| Formula | Space group | Method | Volume [Å³/atom] | expt. |
|---|---|---|---|---|
| RhSbAs | P21/c | r2SCAN+rVV10 | 20 | - |
| tetragonal LiSiC$_2$ | P-4n2, no. 118 | r²SCAN | 15 | - |
| B1 BaTe | - | r2SCAN+rVV10 | 43 | volume 42.62 Å³/atom (diffraction) |
| trigonal MgHf$_2$RhPd$_2$Sb$_3$ | P3m1, no. 156 | r²SCAN | 21 | - |
| hexagonal HfRhSi | P-62m, no. 189 | PBEsol | 15 | - |
| trigonal Li$_2$NbN$_2$ | P-3m1, no. 164 | r2SCAN+D4 | 9 | - |
| monoclinic AgCu$_2$AlGeS$_5$ | Cc, no. 9 | r²SCAN | 19 | - |
| tetragonal Sm$_5$Mg$_{14}$Bi$_5$ | P4/mmm, no. 123 | r²SCAN | 27 | - |